DFT results

We ran RPBE on Ti2SiGe (C2/m) and found that its bulk modulus B is 114 GPa.

We ran MACE-MPA-0 (machine-learned potential) on Ga4Al3As7 (Cm) and found that its bulk modulus B is 73 GPa.

We ran PET-OMat-S (machine-learned potential) on HfMoN2 (Imm2) and found that its bulk modulus B is 282 GPa.

We ran vdW-DF-C09 on HgCl2 (R-3m) and found that its bulk modulus B is 29 GPa.

We ran DFT-PBEsol on Mg2CdZnSe4 (P3m1) and found that its bulk modulus B is 52 GPa.

When Al2NP (P3m1) is calculated with DFT-PBEsol, the bulk modulus B is 117 GPa.

We ran PET-MAD-S 1.6+D3(BJ) (machine-learned potential) on h-scandium(III) nitride (P63/mmc) and found that its bulk modulus B is 160 GPa. In the lab, ScN (Fm-3m) shows a bulk modulus of 221 GPa (powder, synchrotron XRD in a diamond anvil cell to 53.9 GPa).

When zincblende zirconium(IV) carbide is calculated with DFT (LDA), the bulk modulus B is 160 GPa. Measurements on ZrC (Fm-3m) find a bulk modulus of 206 GPa (298 K).

We ran DFT-PBE on zincblende gallium monoarsenide and found that its bulk modulus B is 61 GPa. In the lab, it shows a bulk modulus of 75 GPa (cubic).

We ran DFT-PBEsol on NaLi2F3 (P2/m) and found that its bulk modulus B is 63 GPa.

We ran DFT-PBE on Sn3SSe2 (P-3m1) and found that its bulk modulus B is 50 GPa.

We ran DFT-PBE on tin(IV) oxide (P3221) (using the TiO2 cell parameters) and found that its bulk modulus B is 13 GPa. As measured, unstrained SnO2 (rutile, P42/mnm) has a bulk modulus of 203 GPa.

When NbTiGe2 (Pmmm) is calculated with PET-OMat-S (machine-learned potential), the bulk modulus B is 133 GPa.

We ran MACE-MPA-0 (machine-learned potential) on LaGd3O6 (Pm) and found that its bulk modulus B is 116 GPa.

When Mg3SSe2 (Imm2) is calculated with DFT-PBE, the bulk modulus B is 49 GPa.

We ran DFT (LDA) on Zr3CN (R3c) and found that its bulk modulus B is 207 GPa.

When Ba2TiTaO6 (P4/mmm) is calculated with DFT-PBE, the bulk modulus B is 164 GPa.

When fcc titanium is calculated with LAK, the bulk modulus B is 108 GPa. Experimentally, Ti (hcp, P63/mmc) has a bulk modulus of 106 GPa.

We ran PET-MAD-S 1.6 (machine-learned potential) on Ta5TiC6 (Cmmm) and found that its bulk modulus B is 251 GPa.

We ran revPBE on rocksalt zinc(II) sulfide and found that its bulk modulus B is 87 GPa. When it is measured, the bulk modulus is 103.6 GPa (6-coordinate, high-pressure phase).

When GeSn2SiO8 (Cmm2) is calculated with MACE-MPA-0 (machine-learned potential), the bulk modulus B is 200 GPa.

When Ga3AlP3Sb (Pmm2) is calculated with PET-OMAD-S (machine-learned potential), the bulk modulus B is 70 GPa.

When Sn2CGe (P3m1) is calculated with SevenNet-0 (machine-learned potential) (remark: doubtful: it relaxed to a cell whose proportions differ from the given one's by over 8%), the bulk modulus B is 70 GPa.

We ran DFT-r2SCAN on Cu2InGaO4 (P-3m1) and found that its bulk modulus B is 152 GPa.